formula & symmetry & case & method & remark & result & experiment \\
\hline
In4Se5S & Pm & - & TPSS & doubtful & harmonic mean of the directional hole effective masses 0.711 m0 & - \\
CdTe$_{2}$Zn & Pmc2$_{1}$, No. 26 & +3% [100]/[001] shear strain & r²SCAN & - & static k value 10.4 & - \\
AlGa$_{3}$P$_{2}$Sb$_{2}$ & Cmm2, No. 35 & - & PET-OMAD-S (machine-learned potential) & - & bulk modulus K 62 GPa & - \\
La3AsS2 & Immm & - & HSEsol & - & V/N 26.0 Å³ per atom & - \\
Pd6Au2CdAg3 & I4mm & - & SevenNet-0 (machine-learned potential) & - & heat of formation -0.13 eV per atom & - \\
Ca$_{2}$Se$_{3}$Sn & P$\bar{3}$m1, No. 164 & - & HSE06 & - & computed band-gap energy 1.88 eV & - \\
Cd$_{2}$HgTe$_{4}$Zn & Amm2, No. 38 & - & PET-OMAD-S (machine-learned potential) & without LO-TO splitting & highest-frequency Γ mode without LO–TO splitting 165 cm⁻¹ & - \\
α-quartz O$_{2}$Si & - & P = 8 GPa & r²SCAN & - & V/N 10.9 Å³ per atom & O2Si (P3221) at ambient pressure: volume 12.58 Å³/atom (298 K, diffraction) \\
AlNaS$_{2}$ & P$\bar{3}$m1, No. 164 & - & PET-OMat-S (machine-learned potential) & - & V/N 18.3 Å³ per atom & - \\
Au$_{3}$Bi$_{2}$Ge & I4/mmm, No. 139 & - & PBEsol & - & heat of formation 0.06 eV per atom & - \\
NbSi$_{2}$Ti$_{2}$ & P4/mbm, No. 127 & ε_[110] = +3%, uniaxial & HSE12s+SOC & - & computed band-gap energy 0.00 eV & - \\
MgPt$_{4}$Sb$_{4}$Y$_{3}$ & P$\bar{4}$3m, No. 215 & - & PET-OMAD-S (machine-learned potential) & - & heat of formation -1.07 eV per atom & - \\